Calculated properties

WC predicts that the (110) surface of fcc Ca in Fm-3m (5.8 Å film) has an electronic density of states near the Fermi level (within about 0.2 eV) of 1.608 states/eV per atom.
optB88-vdW predicts that a (0 0 1) slab of iron monoboride in Pnma (7.9 Å thin film) has an electronic density of states near the Fermi level (within about 0.2 eV) of 0.643 states/eV per atom, a spin polarisation in the vicinity of the Fermi level of -43.19 % and a max. atomic spin moment ms of 1.814 μ_B.
DFT-r2SCAN predicts that a Cu substitutional on Mg (Cu_Mg) in MgCd₂Se₃ in P2₁ (site fraction 1/4) has a lattice parameter a of 4.304 Å, a unit-cell edge length b of 6.966 Å, a c-axis lattice parameter of 11.19 Å, an average distance from the impurity site to the 4 nearest atoms of 2.433 Å and a relative change in volume per atom of -1.952 %.
MS2 predicts that magnesium metagermanate in R32 has a calculated bandgap of 3.00 eV. Experiment gives MgGeO3 (Pbca) an optical gap of 5.68 eV (polycrystal, 295 K, diffuse reflectance).
DFT-r2SCAN predicts that a (0 1 0) slab of InGa₂AlP₄ in Cm (3.9 Å thin film) has a mean NN distance of 2.310 Å, a slab thickness d between the centres of the outermost atoms of 2.666 Å and a minimum nearest-neighbour distance of 2.279 Å.
vdW-DF-C09 predicts that a (112̄0) slab of TlYS₂ in R3̄m (4.0 Å thin film) has a valence band maximum below the vacuum level of 5.29 eV.
DFT-PBEsol predicts that potassium hydride in Fm3̄m has an enthalpy of formation of -0.22 eV/atom. Experimentally, it has a formation enthalpy of -57.7 kJ/mol (powder, tabulated standard enthalpy of formation).
DFT-PBEsol predicts that GdYIn2O6 in Cm has a max. atomic spin moment ms of 6.877 μ_B.